| crystal | space group | case | theory | volume per atom [A^3/atom] | observed |
|---|---|---|---|---|---|
| FeNi9Li2 | P4/mmm | - | r2SCAN | 10.7 | - |
| La2CdZnP2O2 | P-4m2 | - | HSE06 | 19.1 | - |
| Rb3PoF | Pm-3m | - | PBEsol | 33.9 | - |
| MnSbS2Br | C2/m | biaxially strained by -2% in the (001) plane | MACE-MPA-0 (machine-learned potential) | 23.7 | unstrained MnSbS2Br (C2/m): volume = 23.38 Å³/atom (diffraction) |
| Ti2Mo2C3 | R-3m | - | r²SCAN+D3(BJ) | 11.3 | - |
| B2 CoGa | Pm-3m | biaxially strained by -0.75% in the (111) plane | PBEsol | 11.3 | unstrained CoGa (Pm-3m): volume = 11.92 Å³/atom (diffraction) |
| RbCaVI2Cl4 | C2 | opposite spins on successive (110) layers | PBEsol | 33.2 | - |
| Mg3Sn2ZnO6 | P4mm | at a pressure of 1.5 GPa | MACE-MPA-0+D3(BJ) (machine-learned potential) | 14.9 | - |
| NiAs-type ZrTe | P63/mmc | - | LDA | 22.5 | volume = 22.49 Å³/atom (diffraction) |
| In3GaAl6As6Sb4 | C2 | uniaxially strained by -1% along [100] | PBEsol | 26.8 | - |
| PuB12 | Fm-3m | - | r2SCAN | 8.0 | - |
| Sn2Ge3Se2Te3 | Imm2 | uniaxially strained by +3% along [001] | PET-OMat-S (machine-learned potential) | 29.0 | - |
| Li8ZrSnO8 | Amm2 | - | PET-OMAD-S+D3(BJ) (machine-learned potential) | 10.0 | - |
| Sn8GePb7 | P-4 | biaxially strained by -0.8% in the (110) plane | PBEsol | 36.5 | - |
| wurtzite CdS | P63mc | biaxially strained by +2% in the (10-10) plane | Stillinger-Weber (force field) | 25.6 | unstrained CdS (P63mc): volume = 25.12 Å³/atom (diffraction) |
| LaV2O6 | C2/m | biaxially strained by -1.5% in the (010) plane | PET-OMat-S (machine-learned potential) | 15.9 | - |